Computed values

ordered Cs₀.₅Rb₀.₅NiCl₃ in P6̄m2
functional: rVV10+U
magnetization M: 0.40 Bohr magnetons per atom

hexagonal zinc telluride in P6₃mc, gallium substituting for zinc (Ga_Zn), substituted fraction x = 1/18
functional: HSE06
calculated widest gap in the density of states around E_F: 1.242 eV
calculated energy separation between the highest filled and lowest empty states: 0.000 eV
net spin magnetisation per cell: 1 μB
largest local spin magnetic moment μ_spin: 0.236 μB
measured: ZnTe (P63mc): band gap 2.3 eV (nanostructure, micro-photoluminescence of single nanowires at room temperature)

B1 tantalum carbide, (110)-oriented surface, 9.5-Å-thick slab
functional: revPBE
electronic density of states near the Fermi level (within about 0.2 eV): 0.355 states/eV per atom

AlGa₅As₆ in Cm
functional: PBE
lattice constant a: 7.057 Å
b-axis lattice constant: 12.22 Å
c-axis lattice parameter: 7.056 Å
density: 4.775 g/cm^3
nearest-neighbor distance averaged over all atoms: 2.491 Å
β angle of the conventional unit cell: 109.5 °

PtSSe in P2₁/m, sheet, number of layers: 1
functional: PET-MAD-S 1.6 (machine-learned potential)
remark: doubtful: it includes the strain energy of another functional's geometry
enthalpy of formation: -0.44 eV/atom

Sb₂SeTe₂ in Pm, sheet, 2-layer slab
functional: PBE+D3(BJ)
nearest-neighbor distance averaged over all atoms: 2.938 Å
geometric thickness (center to center of the outermost atoms): 17.15 Å
average layer-to-layer distance: 9.845 Å

CdMnTe2 in P3m1
functional: PBEsol
remark: not the ground state
mean atomic volume: 32.3 Å^3/atom

MgPt₂Al in P2₁, (001)-oriented surface, 10.0-Å-thick slab
functional: rev-vdW-DF2
remark: doubtful: it includes the strain energy of another functional's geometry
surface formation energy: 1.35 J m-2

InGaAlP₃ in Imm2, (010)-oriented surface, 4.0-Å-thick slab
functional: optB88-vdW
remark: doubtful: it includes the strain energy of another functional's geometry
surface formation energy: 0.77 J m-2

MoSi2 in Fmmm, under +0.75% of biaxial strain in the (110) plane
functional: AM05
electronic density of states near the Fermi level (within about 0.4 eV): 0.136 states/eV per atom

ordered LaCI₀.₅Br₀.₅, sheet
functional: r2SCAN+D4
calculated E_g: 0.00 eV

GaAl₂AsSb₂ in P3m1
functional: PET-OMat-S (machine-learned potential)
remark: without LO-TO splitting
highest Γ-point phonon frequency: 343 cm⁻¹

ordered Mg₀.₅Zn₀.₅Se in P6₃mc, (101̄0)-oriented surface, 10.8-Å-thick slab
functional: PBE
electron affinity (EA): 4.34 eV

4H-germanium in P6₃/mmc, (0001)-oriented surface, 13.1 Å film with H-terminated surfaces
functional: PBEsol
distance between the slab's top and bottom atomic planes, not counting H: 10.58 Å
shortest distance between non-H atoms: 2.447 Å

TiTa in Cmmm
functional: vdW-DF-cx
electronic density of states near the Fermi level (within about 0.2 eV): 1.825 states/eV per atom
average Fermi velocity: 3.470 10⁵ m/s

zinc tin nitride (ZnSnN₂) in R3m, neutral missing zinc atom (V_Zn), simulation box of 28 atoms
functional: PBE
mean outward NN displacement Δr around the defect: 0.190 Å
largest displacement magnitude among host-lattice atoms: 0.232 Å

orthorhombic perovskite lanthanum gallate, (100)-oriented surface, 5.5-Å-thick slab
functional: PET-MAD-S 1.6 (machine-learned potential)
surface formation energy: 1.21 J m-2

L10 PtPd, neutral platinum-on-palladium antisite (Pt_Pd), Pt-rich chemical potentials, 32 atoms per supercell, biaxial ε_∥ = -0.75% in (001)
functional: PBE
formation energy: -0.05 eV

CoNiSi₄ in C2/m, neutral cobalt-on-silicon antisite (Co_Si) (next to 3 Co, 1 Ni and 6 Si), simulation box of 36 atoms
functional: PBE
remark: doubtful
net spin magnetisation per cell: 1.743 μB
largest local spin magnetic moment μ_spin: 1.262 μB

hafnium nitride iodide (HfNI) in R3̄m, sheet, 2-layer slab
functional: PBE+D3(BJ)
nearest-neighbor distance averaged over all atoms: 2.443 Å
geometric thickness (center to center of the outermost atoms): 17.33 Å
average layer-to-layer distance: 10.40 Å

C38-type manganese aluminum germanide, (100)-oriented surface, 7.7-Å-thick slab
functional: LDA
magnetization M: 0.84 Bohr magnetons per atom

Ti₃NbN₄ in Cmmm, carbon substituting for nitrogen (C_N) (next to 1 Nb and 5 Ti), doped with 25% carbon
functional: vdW-DF-cx
electronic density of states near the Fermi level (within about 0.4 eV): 0.364 states/eV per atom

Mg₃Zn₄O₇ in R3m, neutral missing zinc atom (V_Zn) (site 2 of 4), simulation box of 42 atoms
functional: vdW-DF-cx
net spin magnetisation per cell: 1.987 μB
largest local spin magnetic moment μ_spin: 0.397 μB

boron phosphide (BP) in P6₃/mmc, neutral missing boron atom (V_B), simulation box of 48 atoms
functional: r2SCAN+rVV10
net spin magnetisation per cell: 2.999 μB
largest local spin magnetic moment μ_spin: 0.221 μB

ordered Ge₀.₄Si₀.₆ in C2/m, (100)-oriented surface, 5.7 Å film with H-terminated surfaces
functional: PBE
electron affinity (EA): 3.36 eV

OsRuB₄ in Pmm2, (110)-oriented surface, 4.9-Å-thick slab
functional: r2SCAN
work function φ: 5.37 eV

Mo₂Pt₃Pd in Pmm2
functional: PBEsol
enthalpy of formation: -0.35 eV/atom

CoCu₅ in P2/m
functional: PBEsol
enthalpy of formation: 0.08 eV/atom

InN, (110) film, about 11 Å thick, with Sc for the outermost In
functional: PBEsol
calculated E_g: 0.65 eV

PdCoIr₂Si₈ in Cmmm
functional: r2SCAN+rVV10
calculated E_g: 0.00 eV

ordered Sn₀.₇₅Ge₀.₂₅S₀.₅Se₁.₅, sheet
functional: HSE06
remark: doubtful
electron affinity (EA): 5.25 eV

α-cesium lead chloride
functional: r2SCAN
mean atomic volume: 36.5 Å^3/atom
measured: volume 35.22 Å³/atom (diffraction)